HgMgSeTe [R3m]
functional: PBEsol
volume: 30.5 Å3/atom

BAlNSb [Pmc21]
functional: r²SCAN+D3(BJ)
electronic DOS in a window of about ±0.2 eV centered on the Fermi energy: 0.099 states/eV per atom

As₃BGa₂ [P3m1], at 1.5 GPa
functional: r²SCAN
volume: 19.4 Å3/atom

Ag2Pb [Fm-3m]
functional: SCAN
remark: doubtful
electronic DOS in a window of about ±0.2 eV centered on the Fermi energy: 0.389 states/eV per atom

MoReTe₄, free-standing 2D crystal, +2.4% uniaxial strain along a shortest lattice vector
functional: BLYP
electronic DOS in a window of about ±0.2 eV centered on the Fermi energy: 0.398 states/eV per atom

AlGaIn₂N₄ [Cm], +2% uniaxial strain along [100], other dimensions held
functional: PBE
mean nearest-neighbour (NN) spacing: 2.002 Å
d_min(Ga–first shell): 1.942 Å
maximum first-shell bond length around gallium: 2.044 Å

rock-salt OZr [Fm-3m]
functional: LDA
remark: doubtful: it includes the strain energy of another functional's geometry
E_f: -2.80 eV per atom

N₃NbTiV [Imm2], +1.5% biaxial strain in the (100) plane
functional: LDA
cell length a: 2.924 Å
b-axis length: 4.275 Å
cell length c: 9.091 Å
ρ_calc: 6.831 g/cm³
mean nearest-neighbour (NN) spacing: 2.072 Å
d_min(Ti–first shell): 2.034 Å

wurtzite MgO [P6₃mc]
functional: PBE
static k value: 6.1
measured: MgO (periclase, Fm-3m): static permittivity 9.8

ordered Hf₀.₇₅Zr₀.₂₅O₂ [P-4m2], -2% biaxial strain in the (100) plane
functional: r²SCAN
volume: 10.8 Å3/atom

cubic perovskite AlBiO3 [Pm-3m], at 5 GPa
functional: PBEsol+D3
remark: doubtful
directional harmonic mean hole mass ⟨1/m_h*⟩⁻¹: 1.248 m₀

VMoS2Se2 [P-6m2]
functional: PBE+D3(BJ)
volume: 18.2 Å3/atom

NNb [Fm-3m]
functional: PBE
average Fermi velocity: 8.597 10⁵ m/s
energy relative to the P63/mmc phase: 155.2 meV/atom

face-centered cubic Hf
functional: PW91
electronic DOS in a window of about ±0.2 eV centered on the Fermi energy: 1.409 states/eV per atom
average Fermi velocity: 4.876 10⁵ m/s
isotropically averaged Drude plasma energy: 6.741 eV
bulk resistivity × MFP, directional mean: 5.799 10⁻¹⁶ Ω m²

S₆Sn₂Zr, free-standing 2D crystal
functional: vdW-DF-cx
directional harmonic mean hole mass ⟨1/m_h*⟩⁻¹: 0.329 m₀

GeO₆Si₂ [C2]
functional: PBE
volume: 13.7 Å3/atom

Al3P2As [I-4m2], on the lattice of Ga3P2As
functional: PBEsol
calculated band-gap energy: 1.28 eV

GeNi₃PtSi₃ [Pm], +3% uniaxial strain along [001]
functional: SevenNet-l3i5 (machine-learned potential)
ΔE vs. the undeformed cell: 3.259 meV/atom
σ_uniaxial (tensile > 0): 2.646 GPa

Cd₇Si [P4/mmm], +1% uniaxial strain along [001]
functional: r²SCAN
calculated band-gap energy: 0.00 eV

Na2InSn [F-43m]
functional: SevenNet-l3i5 (machine-learned potential)
remark: without LO-TO splitting
highest Γ-point phonon frequency: 135 cm-1

ordered Mg₀.₅Zn₀.₅O [Cm], +1% uniaxial strain along [100]
functional: rigid-ion Morse (force field)
volume: 11.9 Å3/atom

tetragonal RhTi
functional: r²SCAN
calculated band-gap energy: 0.00 eV
measured: RhTi (phase not stated): band gap 0 eV (a metal, no gap)

BaCr₂O₆Sr [Fm-3m]
functional: PBEsol
remark: not the ground state
ρ_calc: 6.178 g/cm³
mean nearest-neighbour (NN) spacing: 2.085 Å
cell length a: 7.702 Å
⟨d⟩ from the Cr site to its 6 NNs: 1.925 Å

In [I-43d], -3% biaxial strain in the (001) plane, other dimensions held
functional: r²SCAN
remark: doubtful
ΔE vs. the undeformed cell: 15.30 meV/atom

NiPdSi₂ [P2₁/m], +1% biaxial strain in the (001) plane
functional: PBEsol
volume: 13.3 Å3/atom

LiO₆W₂ [Fm-3m]
functional: PBEsol
E_f: -2.22 eV per atom

ordered GeS₁.₅Se₀.₅, free-standing 2D crystal
functional: r²SCAN+rVV10
directional harmonic mean hole mass ⟨1/m_h*⟩⁻¹: 0.352 m₀

ClKO₃ [Pnma], +6.75% shear strain between [001] and [100]
functional: r²SCAN
mean nearest-neighbour (NN) spacing: 1.748 Å
d_min(Cl–first shell): 1.488 Å
maximum first-shell bond length around chlorine: 1.490 Å

GaInO₃ [R32], -0.75% biaxial strain in the (10-10) plane
functional: PBE
volume: 11.5 Å3/atom
measured: unstrained GaInO3 (P63/mmc): volume 11.42 Å³/atom (diffraction)

AuMgNa₄ [I422], +1.5% biaxial strain in the (110) plane
functional: PBEsol
cell length a: 7.850 Å
cell length c: 5.477 Å
ρ_calc: 3.083 g/cm³
mean nearest-neighbour (NN) spacing: 3.074 Å
d_min(Mg–first shell): 2.738 Å
maximum first-shell bond length around magnesium: 2.738 Å

Na [Im-3m]
functional: PBE
volume: 36.6 Å3/atom
measured: volume 39.49 Å³/atom (293 K, diffraction)

S₃SnZn [P3m1], started as P3m1
functional: LAK
remark: doubtful: it includes the strain energy of another functional's geometry
E_f: -0.62 eV per atom